{"compound": "MgAg2SnSe4", "space_group": "I-4, no. 82", "method": "DFT (LDA)", "remark": "doubtful: it includes the strain energy of another functional's geometry", "formation energy per atom [eV per atom]": -0.4}
{"compound": "CoNiSn2", "space_group": "P-3m1, no. 164", "method": "DFT-HSE06", "theoretical electronic band gap [eV]": 0.0}
{"compound": "Lu2HfZrN2O4", "space_group": "C2, no. 5", "method": "DFT-HSE06", "theoretical direct gap Eg,dir [eV]": 4.194}
{"compound": "TeSeO4", "space_group": "C222_1, no. 20", "method": "DFT-PBEsol", "K0 [GPa]": 35}
{"compound": "bismuth telluride bromide (BiTeBr)", "space_group": "P6_3mc, no. 186", "method": "r2SCAN+D3(BJ)", "lowest ω_opt(Γ) (< 0 if imaginary) [1/cm]": 17.96, "mean phonon thermal conductivity κph at a temperature of 300 K [W/(m·K)]": 2.276, "κL perpendicular to c at 300 K [W/(m·K)]": 3.088, "direction-averaged lattice contribution to the thermal conductivity at 300 K with every element isotopically pure [W/(m·K)]": 2.289, "lab value": "BiTeBr (P3m1): thermal conductivity = 1.3 W/(m K) (295 K, less the electrons' part, experimental lattice part)"}
{"compound": "HfSe", "space_group": "F-43m, no. 216", "method": "DFT-HSE06", "theoretical electronic band gap [eV]": 0.0}
{"compound": "LiSr2BiO", "space_group": "P4/mmm, no. 123", "method": "DFT-HSE06", "formation energy per atom [eV per atom]": -1.6}
{"compound": "Zn3CdIn2P2N8", "space_group": "P1, no. 1", "method": "PET-MAD-S 1.6 (machine-learned potential)", "formation energy per atom [eV per atom]": -0.4}